[SCAN] WSb2 [I4/mcm]: volume = 21 Å³/atom
[DFT-LDA] CuGaSi2O6 [R3]: volume = 9 Å³/atom
[SevenNet-0 (machine-learned potential)] Al2GeSe [I-42d]: volume = 24 Å³/atom
[GGA-PBEsol] RhNiCu2Al4 [Amm2]: volume = 13 Å³/atom
[GGA-PBEsol] vacancy-ordered double perovskite Cs2HfBr6 [Fm-3m]: volume = 35 Å³/atom
[GGA-PBEsol] MnPt2 [Pnma]: volume = 14 Å³/atom
[GGA-PBEsol] Ba2Al2O5 [P4/mmm]: volume = 13 Å³/atom
[PET-MAD-S 1.6+D3(BJ) (machine-learned potential)] rock-salt potassium bromide [Fm-3m], -1.5% [111] uniaxial strain: volume = 35 Å³/atom; vs experiment: unstrained KBr (Fm-3m): volume 35.69 Å³/atom (diffraction)
[HSE06+D3] C2H8CdI2N4S2 [P2_1/c]: volume = 16 Å³/atom; vs experiment: volume 15.94 Å³/atom (293 K, diffraction)
[PET-OMat-S (machine-learned potential)] Zr2PtNiSi4 [Pm], -1.5% biaxial strain in the (100) plane: volume = 16 Å³/atom
[PET-MAD-S 1.6+D3(BJ) (machine-learned potential)] Se [R-3m], at 4 GPa: volume = 23 Å³/atom; vs experiment: Se (P21/c) at ambient pressure: volume 30.13 Å³/atom (diffraction)
[MACE-MPA-0 (machine-learned potential)] Rb2BaSiSe4 [I-42m]: volume = 37 Å³/atom